Calculated properties

Within r2SCAN meta-GGA, Cl substituting for O (next to 2 Ta and 1 W) in TaWO4 (space group Cmmm, orthorhombic) (1 in 16) is found to have a unit-cell parameter a of 7.215 Å, a b lattice parameter of 7.007 Å, a length of lattice vector c of 2.827 Å, an average distance from the dopant site to its 3 nearest neighbors of 2.358 Å and a relative change in volume per atom of 4.064 %.
The (11-20) surface plane of AgRu (space group P-6m2, hexagonal) (6.7 Å film) was studied in PET-OMat-S (machine-learned potential), where its surface formation energy equals 1.32 J/m^2.
Within r²SCAN+D3(BJ), a sheet of GaTeCl (space group Pnnm, orthorhombic) (1 layer) is found to have an average nearest-neighbor distance of 2.326 Å, a thickness between the outermost atoms of 5.239 Å, a unit-cell parameter a of 4.097 Å and a b lattice parameter of 5.824 Å.
Within r²SCAN+D3(BJ)-ATM, GaB5As6 (space group Cm) is found to have a calculated band gap Eg of 0.75 eV.
The (11-20) surface plane of EuGe2-type calcium disilicide (5.8 Å film) was studied in DFT (PBE), where its surface formation energy equals 0.83 J/m^2.
YAlSi (space group Cmcm) was studied in MACE-MPA-0 (machine-learned potential), where its V/N equals 19.6 Å³ per atom. In experiments on it, the volume is 19.57 Å³/atom (diffraction).
Within DFT (PBE), the (11-20) surface plane of WC-type vanadium carbide (9.8 Å film) is found to have a mean density of states in a window of roughly ±0.2 eV centred on EF of 0.695 states/eV per atom, a spin polarization near EF of -4.90 % and a largest local magnetic moment (spin contribution) of 0.327 μ_B.
Within MACE-MPA-0 (machine-learned potential), MoRuNi (space group C2/m, monoclinic) is found to have a lowest zone-center optical phonon frequency (negative if imaginary) of 82.61 1/cm.
The (100) surface plane of SrPd2Ge2 (space group I4/mmm, tetragonal) (6.5 Å film) was studied in r2SCAN meta-GGA, where its work function Φ equals 3.62 eV.
Within SCAN, Hf3ZrAl12 (space group Amm2) is found to have a mean density of states in a window of roughly ±0.4 eV centred on EF of 0.285 states/eV per atom.
Within DFT (PBE), a neutral Mo monovacancy in TaMoN2 (space group Pmm2, orthorhombic) (32-atom cell, from the pure elements) is found to have an E_form of -0.47 eV.
Within PBEsol+D3(BJ), K3NaIn4Te8 (space group P422) (remark: doubtful: it includes the strain energy of another functional's geometry) is found to have a ΔEf of -0.66 eV atom⁻¹.
Within DFT (PBE), the (110) surface plane of chalcopyrite copper indium diselenide (space group I-42d, tetragonal) (8.2 Å film) (remark: doubtful: it includes the strain energy of another functional's geometry) is found to have a surface formation energy of 0.31 J/m^2.
AlBNAs (space group P-6m2) was studied in PBE+D3(BJ), where its unit-cell parameter a equals 3.257 Å, its length of lattice vector c equals 6.611 Å, its density equals 3.465 g cm⁻³, its average nearest-neighbor distance equals 1.880 Å and its mean interatomic distance between aluminum and its 3 nearest neighbouring atoms equals 1.880 Å.
Within DFT (PBEsol), the (11-20) surface plane of HfSiC2 (space group P3m1, trigonal) (6.7 Å film) is found to have an ionization potential of 3.86 eV.
Within SevenNet-0 (machine-learned potential), Zr4AlPb (space group P-6m2, hexagonal) (remark: without LO-TO splitting) is found to have a highest optical phonon frequency at Γ of 220 1/cm.
Within DFT (PBEsol), a (0001) film of TaGe2 (tantalum digermanide) (about 9 Å thick) is found to have a unit-cell parameter a of 4.944 Å, a b lattice parameter of 8.563 Å, an average nearest-neighbor distance of 2.613 Å and a thickness between the outermost atoms of 7.097 Å.
The (100) surface plane of Ba2CdAs2 (space group Cmc21, orthorhombic) (4.6 Å film) was studied in DFT (PBEsol), where its surface formation energy equals 0.61 J/m^2.
A sheet of Bi2O2ClBr (space group P21/m, monoclinic) (2 layers) was studied in PBE+D3(BJ), where its average nearest-neighbor distance equals 2.590 Å, its thickness between the outermost atoms equals 13.58 Å and its average layer spacing d_avg equals 7.834 Å.
In substituting for Mo (next to 6 Se) in W2Mo2Se7Te (space group P3m1, trigonal) (1 in 6) was studied in PBE+D3(BJ), where its unit-cell parameter a equals 3.343 Å, its length of lattice vector c equals 25.73 Å, its average distance from the dopant site to its 6 nearest neighbors equals 2.745 Å and its relative change in volume per atom equals 2.132 %.
The (10-10) surface of WVN2 (space group P-3m1) (9.7 Å film) was studied in DFT (PBE), where its work function Φ equals 4.38 eV.
Ga substituting for Si (site 2 of 3) in Pt4GeSi3 (space group Pm) (1 in 12) was studied in DFT (PBEsol), where its mean density of states in a window of roughly ±0.4 eV centred on EF equals 0.246 states/eV per atom.
ZrW3Te8 (space group Pm, monoclinic) was studied in optB88-vdW, where its mean density of states in a window of roughly ±0.4 eV centred on EF equals 0.485 states/eV per atom.
As substituting for Si in Ta2Si (ditantalum silicide) (space group I4/mcm, tetragonal) (1 in 8) was studied in r²SCAN+rVV10, where its mean density of states in a window of roughly ±0.4 eV centred on EF equals 0.548 states/eV per atom.
N substituting for O in ZnGa2O4 (zinc gallate) (space group I41/amd, tetragonal) (1 in 16) was studied in DFT-LDA, where its calculated largest gap near EF equals 1.556 eV and its calculated HOMO-LUMO gap equals 0.000 eV.
IrTe2 (iridium ditelluride) (space group C2/m, monoclinic) was studied in DFT (PBE), where its shortest interatomic distance equals 2.630 Å.
Sn3SeTe2 (space group P-3m1) was studied in DFT (PBE), where its calculated HOMO-LUMO gap equals 0.053 eV.
Within DFT-LDA, As substituting for Te (6-fold site) in rhombohedral Sb2Te3 (space group R-3m) (1 in 21) (remark: doubtful: it includes the strain energy of another functional's geometry) is found to have an energy of substitution of 0.62 eV.
Within r2SCAN meta-GGA, Mg substituting for Cd in Ti2CdPb (space group Pmmm) (1 in 8) (remark: doubtful: it includes the strain energy of another functional's geometry) is found to have an energy of substitution of 0.14 eV.
Within HSE06@PBE, the (110) surface of GeSiO4 (space group C2221) (10.1 Å film) is found to have a calculated direct band gap of 5.787 eV.
A sheet of Zr4N4Cl3Br was studied in r2SCAN meta-GGA (remark: doubtful), where its EA equals 4.57 eV.
Within DFT (PBE), ZnCd2Mn3Te6 (space group P312) (remark: not the ground state; doubtful: the cell and its end members may not have kept one structure) is found to have a CdMnTe2–ZnMnTe2 mixing energy (P312 endmembers as reference) of 13.85 meV/atom.